Calculated properties

| Crystal | Symmetry | System | lab value | Theory | Remark | Calculated smallest valence-to-conduction band separation at the same k-point [eV] |
|---|---|---|---|---|---|---|
| orthorhombic praseodymium scandate | #62 | at the r²SCAN equilibrium geometry | band gap 4.74 eV | r2SCAN0 | 4f levels left out | 7.23 |
| Bi2CdS4 | C2/m | on the r2SCAN+rVV10 structure | - | QSGW | - | 2.35 |
| monoclinic strontium aluminate | #4 | at the r²SCAN equilibrium geometry | band gap 6.5 eV | B3LYP | - | 6.43 |
| orthorhombic silver iodate | #29 | geometry from r2SCAN plus rVV10 nonlocal correlation | band gap 3.4 eV (approximate value) | DD-r2SCANH with spin-orbit coupling | - | 4.62 |
| monoclinic Mg48Si34O85(OH)62 | #6 | - | - | PBE | - | 4.34 |
| cubic boron arsenide | - | - | smallest direct gap 4.12 eV (zinc blende, 300 K, spectroscopic ellipsometry) | HSE06 | - | 4.12 |
| orthorhombic Li2Mo2O5(SeO3)2 | #31 | at the r²SCAN equilibrium geometry | - | PBE0 | - | 4.51 |
| monoclinic lanthanum oxysulfate | #15 | - | band gap 5.3 eV (monoclinic) | r2SCAN0 | - | 8.11 |
| orthorhombic magnesium ferrite | #74 | - | - | r2SCAN+U | - | 2.28 |
| α-V2O5 | Pmmn | on the r2SCAN+rVV10 structure | smallest direct gap 2.3 eV (powder, diffuse reflectance) | CAM-B3LYP | - | 6.79 |
| orthorhombic europium trifluoride | - | - | - | PBE0 | - | 5.79 |
| alpha-silver orthovanadate | - | - | - | B3LYP | - | 3.05 |
| rock-salt CaO | Fm-3m | on the r2SCAN structure | smallest direct gap 6.88 eV (NaCl structure, 2 K, at X) | mBJ | - | 5.63 |
| Bi4Ge3O12 | I-43d | on the r2SCAN structure | band gap 4.1 eV (eulytite, 298 K, approximate) | G₀W₀@r2SCAN | - | 5.67 |
| K2Hg(CN)4 | Fd-3m | - | - | HSE06, corrected for spin-orbit coupling | - | 7.53 |
| monoclinic Tl2SnS3 (thallium tin sulfide) | #12 | - | band gap 1.44 eV (monoclinic) | r2SCAN | - | 1.20 |
| cubic sodium molybdate | - | - | optical gap 4.57 eV (absorption edge from [F(R)hv]^2 plot, UV-Vis diffuse reflectance) | PBE0 | - | 6.94 |
| Bi4Si3O12 | I-43d | - | optical gap 4.35 eV (single crystal, transmission cut-off wavelength) | HSE06+D3 | - | 5.46 |
| orthorhombic CsSc(SeO3)2 | #62 | - | optical gap 5.2 eV (298 K, UV-vis diffuse reflectance) | PBE0 | - | 6.68 |
| Cd12Ge17B8O58 | P-4 | - | - | HSEsol | - | 4.11 |
| zinc-blende GaAs | F-43m | - | band gap 1.42 eV (sphalerite, 298 K) | OFR2 | - | 0.73 |
| pyrite-type platinum diarsenide | - | - | - | HSE06+D3 | - | 1.56 |
| rock-salt magnesium sulphide | - | - | - | PBE0 | - | 5.57 |
| orthorhombic La4FeSb2Se10 | #57 | - | - | LDA | - | 0.08 |
| tetragonal TlInTe2 | I4/mcm | - | - | r2SCANh | - | 1.46 |
| tetragonal barium manganese arsenide | #139 | at the r²SCAN equilibrium geometry | - | G₀W₀@r2SCAN+U | - | 1.31 |
| Pb2V2O5(SeO3)2 | P-1 | on the r2SCAN structure | - | PBE0 | - | 4.45 |
| monoclinic Pb2NbO2(SeO3)2Cl | #4 | at the r²SCAN equilibrium geometry | - | r2SCAN0 | - | 4.76 |
| Ga2Sn2S5 | Pna21 | - | - | HSE06+D3 | - | 2.10 |
| alpha-SnSe | Pnma | - | smallest direct gap 1.05 eV (orthorhombic layered Pmcn, 300 K, polarised white-light reflection/transmission) | B3LYP | - | 2.40 |
| iridarsenite (iridium diarsenide) | - | - | - | HSE06, corrected for spin-orbit coupling | - | 1.62 |
| antifluorite magnesium silicide | - | at the r²SCAN equilibrium geometry | smallest direct gap 2.17 eV (roughly, at 77 K, by reflectivity) | DD-RSH-CAM | - | 2.41 |